LuNi2O4 in Fd-3m, cubic
functional: r²SCAN
enthalpy of formation: -1.96 eV per atom

Mg2TeO5 in Cmcm, orthorhombic
functional: r²SCAN
enthalpy of formation: -2.08 eV per atom

spinel magnesium indate
functional: r2SCAN+rVV10
enthalpy of formation: -2.18 eV per atom

Cu2Al2Se3S in C2
functional: r2SCAN+rVV10
enthalpy of formation: -0.79 eV per atom

lanthanum(III) molybdate (La2Mo3O12) in C2/c, monoclinic
functional: r2SCAN+U
enthalpy of formation: -2.64 eV per atom
observed: formation enthalpy -4324 kJ/mol (monoclinic)

antiperovskite Er3TlC in Pm-3m
functional: PBEsol
enthalpy of formation: -0.55 eV per atom

Ti3Zn2O in P4_132, cubic
functional: r²SCAN
enthalpy of formation: -1.16 eV per atom

Ba4Mo3O10 in I4/mmm, tetragonal
functional: r²SCAN
enthalpy of formation: -2.68 eV per atom

GaPSe2S2 in P222, orthorhombic
functional: r²SCAN
enthalpy of formation: -0.40 eV per atom

indium(II) sulfide (InS) in P6_3/mmc, hexagonal
functional: HSE06+D3
enthalpy of formation: -0.63 eV per atom
observed: InS (Pnnm): formation enthalpy -33 kcal/mol (298 K)

strontium oxyorthosilicate (Sr3SiO5) in P4/ncc, tetragonal
functional: r²SCAN
enthalpy of formation: -3.22 eV per atom

Ba2Sc2O5 in Pbam, orthorhombic
functional: r²SCAN
enthalpy of formation: -3.42 eV per atom

Ca4CdSe5 in R3m
functional: r²SCAN
enthalpy of formation: -1.75 eV per atom

Dy5Ru2Te2 in Cmcm, orthorhombic
functional: r²SCAN
enthalpy of formation: -0.90 eV per atom

dihafnium sulfide (Hf2S) in P6_3/mmc, hexagonal
functional: r²SCAN
enthalpy of formation: -1.17 eV per atom

spinel magnesium thioindate
functional: r2SCAN+rVV10
enthalpy of formation: -1.06 eV per atom

silicon monoselenide (SiSe) in Pmna, orthorhombic
functional: r2SCAN+rVV10
enthalpy of formation: -0.31 eV per atom

NaSnN in P6_3mc, hexagonal
functional: r2SCAN+rVV10
enthalpy of formation: -0.23 eV per atom

K2ZrV2O8 in P-3m1, trigonal, spin-restricted
functional: r2SCAN+U
enthalpy of formation: -2.72 eV per atom

full-Heusler Co2FeSi
functional: r²SCAN
enthalpy of formation: -0.42 eV per atom
observed: formation enthalpy -154 kJ/mol (powder, 298 K, high-temperature direct synthesis calorimetry)

CrB-type vanadium monoboride
functional: r²SCAN
enthalpy of formation: -0.92 eV per atom
observed: formation enthalpy -138.49 kJ/mol (298 K)

In5SnSb3Te in P1
functional: HSEsol
enthalpy of formation: -0.19 eV per atom

Sc7Ir2Te2 in Imm2, orthorhombic
functional: PBEsol
enthalpy of formation: -0.89 eV per atom

La2PdAs2 in P6_3/mmc, hexagonal
functional: r²SCAN
enthalpy of formation: -1.57 eV per atom

NbMoC in Fdd2, orthorhombic
functional: r2SCAN+rVV10
enthalpy of formation: -0.38 eV per atom

PtSnSe in P2_13, cubic
functional: r²SCAN
enthalpy of formation: -0.63 eV per atom

Hg2GeSiSb4 in I-4
functional: r2SCAN+rVV10
enthalpy of formation: 0.11 eV per atom

MgV2O5 in Cmcm, orthorhombic
functional: r2SCAN+U+rVV10
enthalpy of formation: -2.61 eV per atom

Ti2AlGe3 in Amm2
functional: r²SCAN
enthalpy of formation: -0.47 eV per atom

MnCoAl2 in P4/mmm, tetragonal
functional: r²SCAN
enthalpy of formation: -0.41 eV per atom

ZrOsSi in Pnma
functional: r²SCAN
enthalpy of formation: -0.91 eV per atom

VZnAl2 in P4/mmm, tetragonal
functional: r²SCAN
enthalpy of formation: -0.22 eV per atom